## cubic zinc telluride, +3% biaxial strain parallel to (001)
DFT-r2SCAN results
cell volume per atom: 29.3 Å3/atom
measured: unstrained ZnTe (F-43m): volume = 28.22 Å³/atom (diffraction)

## alpha-zinc phosphide
MACE-MPA-0+D3(BJ) (machine-learned potential) results
cell volume per atom: 18.1 Å3/atom
measured: volume = 18.59 Å³/atom (diffraction)

## CuAu-ordered Ga0.5Al0.5N, +1% biaxial strain parallel to (001)
HSE06@PBE results
computed band-gap energy: 3.89 eV

## Nb2NAsO (P2/m), at 2 GPa
MACE-MPA-0 (machine-learned potential) results
remark: doubtful: it relaxed to a cell whose proportions differ from the given one's by over 8%
cell volume per atom: 18.8 Å3/atom

## SnTiS4, sheet
DFT-PBE results
remark: without LO-TO splitting
highest Γ-point phonon frequency: 354 1/cm

## monoclinic TiZrGeSi3 (C2, monoclinic)
DFT-PBE results
formation energy: -0.49 eV atom⁻¹

## tetragonal HgNaP (P4/nmm, tetragonal)
DFT-PBE results
lowest zone-centre optic mode frequency (negative when imaginary): 34.60 1/cm

## monoclinic PdCoFe2B4 (Pm, monoclinic)
DFT-PBEsol results
density of states within about 0.2 eV of the Fermi energy: 0.492 states/eV per atom
spin polarization ratio near the Fermi energy: -56.75 %
max. atomic spin moment m_s: 1.005 Bohr magnetons

## rhombohedral Mo4W3 (R-3m, rhombohedral)
PET-OMat-S (machine-learned potential) results
lowest zone-centre optic mode frequency (negative when imaginary): 28.63 1/cm

## monoclinic NiPd3Pt4Si8 (Pm, monoclinic)
MACE-MPA-0 (machine-learned potential) results
remark: without LO-TO splitting
highest Γ-point phonon frequency: 374 1/cm

## monoclinic SnGe3HfSiN8 (Pm, monoclinic), -0.75% uniaxial deformation along [100]
DFT-PBE results
strain energy: 0.263 meV per atom
uniaxial tensile stress (negative in compression): -0.764 GPa

## cubic YKCs2F6 (Fm-3m, cubic)
DFT-r2SCAN results
remark: doubtful
harmonic mean of the directional hole effective masses: 7.363 m_e

## trigonal VMnTlF6 (P321, trigonal)
PBE+U results
a: 9.778 Å
cell parameter along the c axis: 4.968 Å

## trigonal GaTlSSe (P3m1, trigonal), (0001) biaxial strain, ε_∥ = +2.25%, ε_⊥ = 0
r²SCAN+rVV10 results
computed band-gap energy: 0.24 eV

## hexagonal ordered W0.5Mo0.5Ru3 (P-6m2, hexagonal), -2% uniaxial deformation along [0001]
PET-OMAD-S (machine-learned potential) results
cell volume per atom: 13.7 Å3/atom

## trigonal HfMgHg2Se4 (P-3m1, trigonal)
DFT-PBEsol results
formation energy: -0.60 eV atom⁻¹